First-principles data

ordered Sc$_{0.5}$In$_{0.5}$N (P3m1) by BLYP (remark: doubtful: it includes the strain energy of another functional's geometry) → E$_{f}$ -1.00 eV atom⁻¹
hexagonal close-packed rhenium, uniaxial strain ∥ [1-100]: +0.8% by EAM (force field) → V/N 14.8 Å^3/atom; vs expt.: unstrained Re (P63/mmc): volume = 14.71 Å³/atom (diffraction)